First-principles data

## AgIrO<sub>3</sub> in F-43m
r2SCAN results
computed band gap: 0.00 eV

## CuMg<sub>3</sub>AlTe<sub>5</sub> in C222
HSE06 results
computed band gap: 2.48 eV

## SbTe<sub>2</sub> in P-3m1
r2SCAN+D4 results
computed band gap: 0.00 eV

## Nb<sub>2</sub>N<sub>3</sub> in Immm
r2SCAN results
computed band gap: 0.00 eV

## Zn<sub>6</sub>SbBrO<sub>12</sub> in R-3
HSE06 results
computed band gap: 2.03 eV

## (H<sub>3</sub>O)<sub>8</sub>CuSn<sub>4</sub>Cl<sub>23</sub>·32H<sub>2</sub>O in P1
HSE06 results
computed band gap: 2.81 eV

## Ag3Po2 in Immm
r2SCAN results
computed band gap: 0.00 eV

## TlCoRhO<sub>4</sub> in Pmmn
r2SCAN results
computed band gap: 0.00 eV

## Na2ThI4Cl2 in P4_2/mnm
r2SCAN+rVV10 results
computed band gap: 3.46 eV

## CaIn<sub>2</sub>Se<sub>4</sub> in R-3m
HSE06+D3 results
computed band gap: 0.92 eV

## Ba<sub>2</sub>MgO<sub>3</sub> in Immm
HSE06 results
computed band gap: 2.84 eV

## Mg<sub>6</sub>B<sub>14</sub>O<sub>26</sub>(SO<sub>4</sub>) in R3
HSE06 results
computed band gap: 6.43 eV

## Pd<sub>3</sub>As in P4<sub>2</sub>/n
HSE06 results
computed band gap: 0.00 eV

## Ba4AsTe2Br in Cmmm
r2SCAN+rVV10 results
computed band gap: 1.37 eV

## BeGeN<sub>2</sub> in Pna2<sub>1</sub>
HSE06 results
computed band gap: 5.03 eV
measured: BeGeN2 (Pmc21): band gap 4.9 eV (powder, diffuse reflectance)

## Sc<sub>3</sub>GeSe<sub>2</sub> in Immm
r2SCAN results
computed band gap: 0.00 eV

## ordered Mg<sub>0.5</sub>Hg<sub>0.5</sub>O in R-3m
HSE06 results
computed band gap: 3.30 eV

## Nb3I6F in Cmce
HSE06 results
computed band gap: 0.94 eV

## Ag<sub>2</sub>Hg<sub>2</sub>SiSe<sub>3</sub>S<sub>2</sub> in P2<sub>1</sub>
r2SCAN results
computed band gap: 0.80 eV

## Y<sub>2</sub>Mg<sub>2</sub>Ni in I4/mmm
LDA results
computed band gap: 0.00 eV

## Sr3Al3TaSi2O14 in P321
HSE06 results
computed band gap: 6.42 eV

## Tl2ZnB2O5 in C2/c
HSE06 results
computed band gap: 4.02 eV

## In2AsP in Pna21
HSE06 results
computed band gap: 0.91 eV

## Na<sub>4</sub>MoO<sub>4</sub>Te in P-42m
HSE06 results
computed band gap: 2.99 eV

## InGa3Te4 in P3m1
HSE06 results
computed band gap: 0.90 eV

## rock salt RbF in Fm-3m
DD-RSH-CAM with spin-orbit coupling results
computed band gap: 11.77 eV
measured: band gap 10.0 eV (cubic NaCl)

## antiperovskite Sr3SnO in Pm-3m
HSE06 with spin-orbit coupling results
computed band gap: 0.00 eV

## Mg<sub>2</sub>Hf in P-3m1
r2SCAN results
computed band gap: 0.00 eV

## CuZn<sub>14</sub>Hf<sub>13</sub>O<sub>42</sub> in P1
HSE06 results
computed band gap: 1.27 eV

## PtIn<sub>2</sub>Te<sub>2</sub>Se<sub>2</sub> in P3m1
r2SCAN+rVV10 results
computed band gap: 0.59 eV

## Mg<sub>2</sub>Ni<sub>2</sub>Ta<sub>2</sub>O<sub>9</sub> in P-3c1
r2SCANh results
computed band gap: 4.55 eV

## GdAg<sub>14</sub>Cd<sub>6</sub>InSn<sub>6</sub>Te<sub>14</sub>Se<sub>14</sub> in C2
HSE06 results
computed band gap: 0.65 eV